ZnMoF6 [R-3], (11-20) surface, 7.8 Å film | HSE06 hybrid DFT | largest atomic spin magnetic moment: 1.532 μB
MnBiS2Cl [Pnma] | r2SCAN meta-GGA (remark: not the ground state) | largest atomic spin magnetic moment: 4.513 μB
CoC4N2H8O4 [C2/m] | HSE06+D3 | largest atomic spin magnetic moment: 2.728 μB
nickel aluminate spinel | HSE06 hybrid DFT | largest atomic spin magnetic moment: 1.751 μB
Ba3MnSb2O9 [P-3m1] | HSE06 hybrid DFT | largest atomic spin magnetic moment: 4.530 μB; vs expt.: Ba3MnSb2O9 (C2/c): ordered moment 4.08 μB (for Mn, 2.3 K, powder neutron diffraction)
RbAmO2F2 [R-3m], (11-20) slab, film thickness 8.5 Å | r2SCAN meta-GGA | largest atomic spin magnetic moment: 3.502 μB
MgFeF4 [C2/c], (001) surface, 7.1 Å film | HSE06 hybrid DFT | largest atomic spin magnetic moment: 3.548 μB
CuSO3 [C2/m] | r²SCAN+D4 | largest atomic spin magnetic moment: 0.616 μB